Simulation summary

Crystal & Space group & Case & Theory & Remark & Result & measured \\
\hline
NbRuCuAl & Pmmm, orthorhombic & biaxially strained by +2.4% in the (001) plane & LAK & - & computed band gap E$_g$ 0.00 eV & - \\
Cu$_2$InGaO$_4$ & P$\bar{3}$m1, trigonal & biaxially strained by +1% in the (10$\bar{1}$0) plane & PBE & - & computed minimum direct energy gap 0.764 eV & - \\
Ba$_2$PbGeF$_{12}$ & C2/m, monoclinic & under uniaxial strain of -4.5% in the [010] direction, other dimensions fixed & HSE06@PBE & - & computed band gap E$_g$ 5.58 eV & - \\
EuIn$_2$Si$_2$ & P4mm, tetragonal & uniaxially strained by -1.2% along [001] & PBEsol & - & average strain perpendicular to the loading direction 0.304 % & - \\
ReSSe & R3m, rhombohedral & using the WSSe cell parameters & r²SCAN+rVV10 & - & computed band gap E$_g$ 0.00 eV & unstrained ReSSe (alloy, P-1): optical gap 1.39 eV (exciton peak in optical absorption) \\
MoCrSb$_4$ & P2/m, monoclinic & biaxially strained by -1% in the (001) plane & PBEsol & - & electronic density of states near the Fermi level (within about 0.4 eV) 0.800 states/eV per atom; highest spin magnetic moment among all atomic sites 2.505 Bohr magnetons; E(ε) − E(0) 2.363 meV/atom; ⟨σ$_∥$⟩ (tension positive) -1.581 GPa & - \\
K$_2$Se & Fm$\bar{3}$m, cubic & using the K$_2$Te cell parameters & HSE06@PBE & - & computed minimum direct energy gap 2.525 eV & - \\
HfZrGeSiO$_8$ & I$\bar{4}$, tetragonal & - & RPBE & - & computed minimum direct energy gap 4.202 eV & - \\
BaBF$_4$I & F$\bar{4}$3m, cubic & using the SrBF$_4$I cell parameters & PBE & without LO-TO splitting & highest phonon wavenumber at q = 0 (without LO–TO splitting) 988 cm-1 & - \\
C54 TiSi$_2$ & - & biaxially strained by +1.5% in the (001) plane & SevenNet-l3i5 (machine-learned potential) & - & V/N 14.5 Å3/atom & unstrained TiSi2 (Fddd): volume 14.14 Å³/atom (diffraction) \\
delta-Al$_3$Pd$_2$ & - & - & PBEsol & - & V/N 15.8 Å3/atom & - \\
zinc-blende SiGe & - & biaxially strained by -1% in the (001) plane & GW (G0W0@LDA) & - & computed minimum direct energy gap 2.339 eV & - \\
AgO$_2$ & Cmcm, orthorhombic & - & optB86b-vdW & - & electronic density of states near the Fermi level (within about 0.2 eV) 0.690 states/eV per atom & - \\
MgNiCr4O8 & F-43m & - & PBEsol & doubtful: a reported test of magnetic order or of stability may not show what is said of it & highest spin magnetic moment among all atomic sites 2.317 Bohr magnetons & - \\
CuSn2ZnO4 & P4/nmm & - & optB86b-vdW & doubtful: it includes the strain energy of another functional's geometry & E$_{form}$ -1.19 eV atom⁻¹ & - \\
TiO$_2$ & Pnma, orthorhombic & - & GFN1-xTB (tight binding) & doubtful: it relaxed to a cell whose proportions differ from the given one's by over 8% & computed minimum direct energy gap 2.128 eV & TiO2 (anatase, I41/amd): smallest direct gap 3.5 eV \\
Mo$_4$N$_3$ & I4/mmm, tetragonal & under 4 GPa pressure & SCAN & - & electronic density of states near the Fermi level (within about 0.2 eV) 0.886 states/eV per atom & - \\
Na2Ag3Cl5 & C2/m & -2% biaxial strain in the (100) plane & PBE & - & computed band gap E$_g$ 1.93 eV & - \\
β-Mn$_2$V$_2$O$_7$ & C2/m, monoclinic & - & PBE & - & computed band gap E$_g$ 0.18 eV & band gap 1.75 eV (beta, monoclinic thortveitite-like, powder, UV-vis diffuse reflectance) \\
rutile GeO$_2$ & - & - & r2SCAN & - & C33 580.2 GPa; C44 156.5 GPa; Poisson's ratio (Voigt–Reuss–Hill average) 0.253; polycrystalline longitudinal sound velocity 8.455 km s⁻¹; shear sound speed (polycrystalline) 4.862 km s⁻¹; Debye temperature from elastic wave velocities 763.9 K & C33 599.4 GPa (rutile structure, 298 K), C44 161.5 GPa (rutile structure, 298 K), Poisson's ratio 0.256 (rutile, 293 K, Hill average of single-crystal elastic constants, ultrasonic pulse), longitudinal speed of sound 8.56 km/s (rutile, 293 K, Hill average of single-crystal elastic constants, ultrasonic pulse), transverse speed of sound 4.9 km/s (rutile, 298 K), Debye temperature 773.3 K (rutile, 293 K, from elastic constants, Hill average of single-crystal elastic constants, ultrasonic pulse) \\
Zr$_2$TaCo$_2$Si$_3$ & Cmc2$_1$, orthorhombic & biaxially strained by +1.6% in the (001) plane & PBE & - & electronic density of states near the Fermi level (within about 0.4 eV) 0.650 states/eV per atom & - \\
YIn$_3$N$_4$ & Cmmm, orthorhombic & - & PBE & - & V/N 13.5 Å3/atom & - \\
beta-FeB & Pnma, orthorhombic & uniaxially strained by +2.25% along [010] & CHGNet 0.3.0 (machine-learned potential) & - & V/N 8.0 Å3/atom & unstrained FeB (Pnma): volume 8.23 Å³/atom (300 K, diffraction) \\
In$_3$GaN$_4$ & P3m1, trigonal & uniaxially strained by +0.8% along [0001] & PET-OMat-S (machine-learned potential) & - & E(ε) − E(0) 0.566 meV/atom; uniaxial stress (tension positive) 1.567 GPa & - \\